Simulation summary

Calculations on Rb6IBr2Cl3 (space group C2/m) with r2SCAN+rVV10 yield an electron band mass of 0.40 m0.

With r2SCAN+U+rVV10, we obtain for AuMnBr₆ (space group No. 12) an electron band mass of 1.90 m0.

Calculations on K₂PrZrP₃O₁₂ (space group No. 198) with r2SCAN yield an electron band mass of 9.10 m0.

With r2SCAN, we obtain for AmB₂H₈ (space group No. 43) an electron band mass of 0.55 m0.

Calculations on C₃₂H₂₈CuN₄O₈ (space group No. 2) with r2SCAN+rVV10 yield an electron band mass of 4.80 m0.

With r2SCAN+rVV10, we obtain for C₂₀H₁₉NO₄S (space group No. 1) an electron band mass of 5.10 m0.

With r2SCAN+rVV10, we obtain for C₅H₇ClN₂NiO₄ (space group No. 33) an electron band mass of 5.00 m0.

Calculations on TiSrRbF₆ (space group No. 74) with r2SCAN+U yield an electron band mass of 12.00 m0.

Calculations on C₂₀H₂₂N₂NiO₁₀S₂ (space group No. 2) with r2SCAN+rVV10 yield an electron band mass of 4.80 m0.

Calculations on MnZn₂Te₃ (space group No. 9) with r2SCAN+rVV10 yield an electron band mass of 1.40 m0.

With r2SCAN, we obtain for YAcGeO5 (space group C2/c) an electron band mass of 0.40 m0.

With r2SCAN, we obtain for AuGaCr4S8 (space group F-43m) an electron band mass of 0.49 m0.

With r2SCAN+U, we obtain for TiAl₂La₃O₉ (space group No. 12) an electron band mass of 0.62 m0.

Calculations on IrTiBa₄O₈ (space group No. 65) with r2SCAN yield an electron band mass of 16.00 m0.

With r2SCAN, we obtain for Al₃DyC₃ (space group No. 194) an electron band mass of 0.31 m0.

Calculations on C₁₉H₁₆O₃ (space group No. 2) with r2SCAN+rVV10 yield an electron band mass of 7.60 m0.

Calculations on CuCeRbSe₃ (space group No. 63) with r2SCAN+rVV10 yield an electron band mass of 40.00 m0.

Calculations on Nb₃VP₆O₂₄ (space group No. 1) with r2SCAN+U yield an electron band mass of 7.00 m0.

With r2SCAN, we obtain for red copper oxide (space group No. 227) an electron band mass of 1.10 m0. When Cu2O (cuprite, Pn-3m) is measured, the electron mass is 0.99 m_e.

With r2SCAN, we obtain for AlInSrF₆ (space group No. 149) an electron band mass of 1.00 m0.

Calculations on VCr₂InO₆ (space group No. 146) with r2SCAN+U yield an electron band mass of 44.00 m0.

With r2SCAN, we obtain for NpPtCaO₆ (space group No. 163) an electron band mass of 5.60 m0.

With r2SCAN, we obtain for Y₁₂Ge₅S₂₈ (space group No. 1) an electron band mass of 2.70 m0.

With r2SCAN, we obtain for thallous dihydrogen phosphate (space group No. 2) an electron band mass of 0.99 m0.